Calculated properties

Crystal & Space group & System & Theory & Result & expt. \\
\hline
ZnSiS$_3$ & P4$_2$/mnm & - & r²SCAN & mass density 2.84 g/cc; signed distance to the hull of all other phases (positive above) 13 meV/atom; atomization energy per atom 3.84 eV/atom & - \\
Co2Ni13 & P-1 & (03-1) surface & r²SCAN & surface energy 2.17 J/m² & - \\
ZnGa$_5$O$_8$ & F$\bar{4}$3m & - & r²SCAN & photon-energy span of the optically clear window above the lowest-lying plasmon mode 4.08 eV; width of the energy window where the principal components of Re ε differ in sign 0.00 eV; C*$_{ab}$ 31; lightness in CIE L*a*b* colour space 20; red–green coordinate a* 30; b* -5 & - \\
Sc$_3$B$_4$O & P6$_3$/mmc & - & phonons alone in r2SCAN, at 300 K & electron mean free path λ at 300 K (r2SCAN, with any SOC correction) 10.9 nm; phonon contribution to the electrical resistivity at 300 K 19.80 μΩ·cm & - \\
ZrGe$_2$O$_6$ & P4$_2$/mnm & - & DD-r2SCANH with spin-orbit coupling & calculated energy gap 5.42 eV & - \\
NaIn$_5$Te$_8$ & I$\bar{4}$m2 & temperature: 600, bands: hse06, carriers: holes, doping: 19 & perturbation theory (r2SCAN) & ε$_∞$ (AMSET input) 8.2 & - \\
tungsten monophosphide & P$\bar{6}$m2 & spin-orbit: if heavy & the Boltzmann equation for a metal (r2SCAN, scaled by Ziman's formula, with PBEsol's spin-orbit correction) & r2SCAN Ziman electron-phonon resistivity at 77 K, SOC-corrected where applicable 1.39 μΩ·cm & - \\
calcium monoselenide & P6$_3$/mmc & (10$\bar{1}$1) surface plane & r²SCAN & surface energy 0.73 J/m² & - \\
argutite (germanium oxide) & - & (100) surface plane & r²SCAN & surface energy 1.19 J/m² & - \\
YBe$_2$(BO$_3$)$_2$(OH) & C2 & - & r2SCAN+rVV10 & G-modulus 53 GPa; modulus of elasticity 135 GPa & - \\
GaAlO$_3$ & Pna2$_1$ & - & r²SCAN & incompressibility 210 GPa & - \\
AgTe$_2$ & P$\bar{3}$m1 & wavelength: 633, thickness: 10 & r2SCAN+D4 & b* 0.0; C*$_{ab}$ 1; solar absorptance α$_s$ (flat surface) 16 %; daylight transmittance at a film thickness of 10 nm 29 %; width of the energy window where the principal components of Re ε differ in sign 0.00 eV; variation of reflectance R with polarisation at 633 nm 6 points & - \\
scandium sesquisulfide & C2/m & - & HSE06 & calculated minimum direct energy gap 1.76 eV & Sc2S3 (Fddd): band gap = 2.53 eV (powder, diffuse reflection spectroscopy) \\
CaTi(BO$_3$)$_2$ & R$\bar{3}$ & - & HSE06 & ΔH$_f$ -2.93 eV/atom & - \\
TlCo$_2$Te$_2$ & Cmmm & - & r²SCAN & mean atomic volume 24.6 Å3/atom & - \\
Fe$_3$Zn & Fm$\bar{3}$m & - & G0W0 from PBEsol & electron lifetime at 2 eV (G0W0 on PBEsol) 2.7 fs; hot-electron inelastic scattering length at 2 eV by G0W0 starting from PBEsol 1.0 nm; hot-electron inelastic scattering length at 5 eV by G0W0 starting from PBEsol 1.4 nm; inelastic lifetime τ of 2 eV holes from PBEsol-based G0W0 2.7 fs; hole λ$_{inel}$ (2 eV, G₀W₀ on PBEsol) 0.5 nm; ratio of majority-spin to minority-spin electron inelastic mean free paths at 2 eV (G0W0 on PBEsol) 21.7 & - \\
silver bismuth disulfide & P3$_1$21 & wavelength: 248 & HSE06 with independent particles & α at 248 nm based on the HSE06 electronic structure 134.46 per μm; electronic contribution to the relative permittivity from HSE06 bands at the independent-particle level 10.38 & - \\
KTaN$_2$ & I$\bar{4}$2d & gap: G0W0, wavelength: 248, period: 100, width: 30, height: 130 & Meep, on r2SCAN with the gap of G0W0 from r2SCAN & ER of the wire-grid polarizer (WGP) at 248 nm 40.5 dB; wire-grid transmittance T at λ = 248 nm 46 % & - \\
CuPt-ordered InAs$_{0.5}$P$_{0.5}$ & - & temperature: 300 & Boltzmann equation in r2SCAN+rVV10 & direction-averaged lattice thermal conductivity κ$_L$ at 300 K from dispersion-corrected r2SCAN 32.6 W/m·K; lowest principal lattice thermal conductivity at 300 K from the phonon Boltzmann equation with r2SCAN force constants 32.43 W/m·K; κ$_L$ anisotropy (max/min) at 300 K from the r²SCAN phonon BTE 1.01; r2SCAN BTE mode-averaged phonon linewidth normalized by frequency at 300 K 0.80 %; coherence fraction κ$_C$/(κ$_P$ + κ$_C$) at 300 K from r2SCAN BTE calculations 0.00 % & - \\
Mg$_3$SnBr$_3$ & Pm$\bar{3}$m & - & PBEsol & mean atomic volume 26.1 Å3/atom & - \\
BiInSnGeTe$_6$ & P$\bar{3}$ & temperature: 900, bands: hse06, carriers: electrons, doping: 19 & strained cells' stresses (r2SCAN+rVV10) & longitudinal (P-wave) modulus fed into AMSET 43 GPa & - \\
L10 PtHg & - & (101) surface plane & r²SCAN & surface energy 0.88 J/m² & - \\
Cs$_4$LiSn$_8$TeI$_3$Cl$_{16}$ & P1 & - & HSEsol & calculated minimum direct energy gap 2.88 eV; calculated band gap including spin-orbit coupling 2.69 eV; mass density 3.72 g/cc; signed distance to the hull of all other phases (positive above) 42 meV/atom & - \\
CsAcS$_2$ & R$\bar{3}$m & (10$\bar{1}$7) surface plane & r2SCAN+rVV10 & surface energy 0.49 J/m² & - \\